First-principles data

AgCN (space group R3m) / HSE06+D3 / lattice parameter a: 6.319 Å / c: 5.237 Å / volumetric mass density: 3.683 g/cm3 / mean nearest-neighbour distance: 1.447 Å / shortest C nearest-neighbour distance: 1.159 Å / maximum first-shell bond length around carbon: 1.159 Å [measured: a = 6.01, c = 5.27 Å (R3m), density = 3.95 g/cm³ (given as specific gravity)]
CrAsSiO (space group No. 59), parallel magnetic moments / PBEsol / lattice parameter a: 3.978 Å / unit cell dimension b: 3.978 Å / c: 8.206 Å / volumetric mass density: 4.374 g/cm3 / mean nearest-neighbour distance: 2.247 Å
CaAgBi (space group P63/mmc) / r²SCAN / lattice parameter a: 4.839 Å / c: 8.085 Å / volumetric mass density: 7.229 g/cm3 / mean nearest-neighbour distance: 3.012 Å
TaNbC2 (space group P-6m2), at 5 GPa / r²SCAN / lattice parameter a: 3.088 Å / c: 5.329 Å / volumetric mass density: 11.24 g/cm3 / mean nearest-neighbour distance: 2.224 Å
In3PAs2 (space group No. 44), biaxial ε∥ = -1.6%, (001) plane / r²SCAN / lattice parameter a: 4.205 Å / unit cell dimension b: 12.61 Å / c: 6.140 Å / volumetric mass density: 5.359 g/cm3 / mean nearest-neighbour distance: 2.576 Å / shortest P nearest-neighbour distance: 2.549 Å
molybdenum (space group No. 229) / r²SCAN / lattice parameter a: 3.155 Å / volumetric mass density: 10.15 g/cm3 / mean nearest-neighbour distance: 2.732 Å / closest interatomic contact involving molybdenum: 2.732 Å [measured: a = 3.15 Å (bcc, 298 K), density = 10.2 g/cm³ (cubic)]
rock salt yttrium monoselenide (space group No. 225) / r²SCAN / lattice parameter a: 5.760 Å / volumetric mass density: 5.834 g/cm3 / mean nearest-neighbour distance: 2.880 Å / shortest Y nearest-neighbour distance: 2.880 Å / maximum first-shell bond length around yttrium: 2.880 Å [measured: a = 5.711 Å (NaCl type, 298 K)]
Ti3TaSe8 (space group No. 164) / rev-vdW-DF2 / lattice parameter a: 3.509 Å / c: 24.26 Å / volumetric mass density: 6.139 g/cm3 / mean nearest-neighbour distance: 2.567 Å
Cs3Cl2Br (space group No. 187), +0.8% axial strain in the [0001] direction / PBEsol / lattice parameter a: 4.774 Å / c: 12.96 Å / volumetric mass density: 3.567 g/cm3 / mean nearest-neighbour distance: 3.483 Å / shortest Br nearest-neighbour distance: 3.570 Å / maximum first-shell bond length around bromine: 3.570 Å
MgAg2SnTe3Se (space group No. 8) / r²SCAN / lattice parameter a: 8.976 Å / unit cell dimension b: 8.872 Å / c: 7.831 Å / volumetric mass density: 5.332 g/cm3 / mean nearest-neighbour distance: 2.680 Å
TmMn2Ge2 (space group No. 139) / PBEsol / lattice parameter a: 3.881 Å / c: 10.69 Å / volumetric mass density: 8.750 g/cm3 / mean nearest-neighbour distance: 2.518 Å [measured: a = 3.954, c = 10.823 Å (polycrystal, 300 K, powder X-ray diffraction)]
Mg3Hg3Se5Te (space group No. 156) / PBEsol / lattice parameter a: 4.335 Å / c: 21.05 Å / volumetric mass density: 5.803 g/cm3 / mean nearest-neighbour distance: 2.623 Å
Nb2TaSiGe5 (space group No. 5), biaxial ε∥ = -1.2%, (001) plane / r²SCAN / lattice parameter a: 4.886 Å / unit cell dimension b: 8.462 Å / c: 6.760 Å / volumetric mass density: 9.006 g/cm3 / mean nearest-neighbour distance: 2.632 Å / shortest Nb nearest-neighbour distance: 2.639 Å
delafossite copper gallium oxide, -0.75% axial strain in the [11-20] direction / HSE06 / lattice parameter a: 2.984 Å / c: 17.19 Å / volumetric mass density: 6.242 g/cm3 / mean nearest-neighbour distance: 1.891 Å / shortest Cu nearest-neighbour distance: 1.859 Å / maximum first-shell bond length around copper: 1.859 Å [measured: unstrained CuGaO2 (R-3m): density = 6.034 g/cm³ (X-ray); unstrained CuGaO2 (R-3m): a = 3.028, c = 17.112 Å (diffraction)]
MnRh2WO8 (space group No. 65), biaxial ε∥ = -3.6%, (100) plane / r²SCAN / lattice parameter a: 6.546 Å / unit cell dimension b: 6.230 Å / c: 5.847 Å / volumetric mass density: 7.975 g/cm3 / mean nearest-neighbour distance: 1.904 Å / shortest W nearest-neighbour distance: 1.896 Å
C16H24Cl4CuN2 (space group No. 5) / HSE06+D3 / lattice parameter a: 10.37 Å / unit cell dimension b: 7.173 Å / c: 13.68 Å / volumetric mass density: 1.473 g/cm3 / mean nearest-neighbour distance: 1.207 Å / β (conventional cell): 95.24 deg [measured: a = 10.546, b = 7.245, c = 13.915 Å (single crystal, 293 K, single-crystal X-ray diffraction, on the paper's own axes)]
YAgCuPb (space group No. 216) / r²SCAN / lattice parameter a: 6.924 Å / volumetric mass density: 9.354 g/cm3 / mean nearest-neighbour distance: 2.998 Å
ZnGa2S2TeSe (space group No. 1), -0.8% axial strain in the [001] direction / HSE06 / lattice parameter a: 5.588 Å / unit cell dimension b: 5.611 Å / c: 6.538 Å / volumetric mass density: 4.638 g/cm3 / mean nearest-neighbour distance: 2.367 Å / shortest Ga nearest-neighbour distance: 2.294 Å
Hf5Si (space group No. 65), under 5 GPa pressure / r²SCAN / lattice parameter a: 4.204 Å / unit cell dimension b: 13.58 Å / c: 4.091 Å / volumetric mass density: 13.09 g/cm3 / mean nearest-neighbour distance: 2.934 Å / average distance from the Hf site to its 12 nearest neighbors: 3.030 Å
Pb2CdSSe2 (space group I4mm), +0.8% biaxial strain in the (001) plane / r²SCAN / lattice parameter a: 4.281 Å / c: 17.64 Å / volumetric mass density: 7.365 g/cm3 / mean nearest-neighbour distance: 2.783 Å / shortest Pb nearest-neighbour distance: 2.868 Å / maximum first-shell bond length around lead: 3.260 Å
Ba2Pd6GaAs (space group No. 166), -1% axial strain in the [0001] direction / r²SCAN / lattice parameter a: 6.690 Å / c: 16.91 Å / volumetric mass density: 8.040 g/cm3 / mean nearest-neighbour distance: 2.619 Å / shortest Ga nearest-neighbour distance: 2.499 Å / maximum first-shell bond length around gallium: 2.499 Å
CoNi3Cu4 (space group P4mm) / r²SCAN / lattice parameter a: 3.522 Å / c: 7.119 Å / volumetric mass density: 9.201 g/cm3 / mean nearest-neighbour distance: 2.459 Å
MoRu3Si2 (space group P4/mmm) / r²SCAN / lattice parameter a: 2.875 Å / c: 9.508 Å / volumetric mass density: 9.624 g/cm3 / mean nearest-neighbour distance: 2.523 Å
IrCo7 (space group No. 225) / r²SCAN / lattice parameter a: 7.169 Å / volumetric mass density: 10.90 g/cm3 / mean nearest-neighbour distance: 2.535 Å
3R-tantalum carbosulfide, biaxial ε∥ = +2%, (0001) plane / r2SCAN+D3(BJ) / lattice parameter a: 3.339 Å / c: 25.21 Å / volumetric mass density: 8.963 g/cm3 / mean nearest-neighbour distance: 2.347 Å / shortest C nearest-neighbour distance: 2.252 Å / maximum first-shell bond length around carbon: 2.252 Å [measured: unstrained Ta2CS2 (3-layer polytype, R-3m): a = 3.276, c = 25.62 Å (powder)]
SrFeCr2O8 (space group No. 164) / r²SCAN / lattice parameter a: 5.405 Å / c: 6.754 Å / volumetric mass density: 3.648 g/cm3 / mean nearest-neighbour distance: 1.757 Å / shortest O nearest-neighbour distance: 1.622 Å / maximum first-shell bond length around oxygen: 1.663 Å
Ca2VCrF10 (space group No. 2), under 6 GPa pressure / HSE06 / lattice parameter a: 5.153 Å / unit cell dimension b: 5.482 Å / c: 7.449 Å / volumetric mass density: 3.436 g/cm3 / mean nearest-neighbour distance: 1.926 Å / average distance from the V site to its 6 nearest neighbors: 1.916 Å
Co3Ir2Si5 (space group No. 12) / r²SCAN / lattice parameter a: 13.05 Å / unit cell dimension b: 3.611 Å / c: 5.335 Å / volumetric mass density: 9.774 g/cm3 / mean nearest-neighbour distance: 2.315 Å / β (conventional cell): 108.6 deg
β-aluminium titanate (space group No. 63), +1% axial strain in the [001] direction / r²SCAN / lattice parameter a: 3.581 Å / unit cell dimension b: 9.341 Å / c: 9.762 Å / volumetric mass density: 3.699 g/cm3 / mean nearest-neighbour distance: 1.848 Å / shortest O nearest-neighbour distance: 1.827 Å [measured: Al2TiO5 (pseudobrookite, Cmcm): a = 3.6 Å (Cmcm setting, single-crystal X-ray diffraction, on the paper's own axes); unstrained Al2TiO5 (orthorhombic, Cmcm): density = 3.67 g/cm³ (298 K)]
YAlO2S (space group No. 99), biaxial ε∥ = -1.2%, (001) plane / HSE06 / lattice parameter a: 3.599 Å / c: 5.509 Å / volumetric mass density: 4.188 g/cm3 / mean nearest-neighbour distance: 2.035 Å / shortest Al nearest-neighbour distance: 1.878 Å / maximum first-shell bond length around aluminum: 1.878 Å
Ti5Mo3 (space group No. 123) / r²SCAN / lattice parameter a: 3.222 Å / c: 12.54 Å / volumetric mass density: 6.725 g/cm3 / mean nearest-neighbour distance: 2.683 Å / shortest Ti nearest-neighbour distance: 2.646 Å / maximum first-shell bond length around titanium: 3.313 Å
IrPtGe2Si2 (space group No. 166), biaxial ε∥ = -1.2%, (0001) plane / r²SCAN / lattice parameter a: 4.065 Å / c: 20.68 Å / volumetric mass density: 9.913 g/cm3 / mean nearest-neighbour distance: 2.515 Å / shortest Ge nearest-neighbour distance: 2.509 Å / maximum first-shell bond length around germanium: 2.557 Å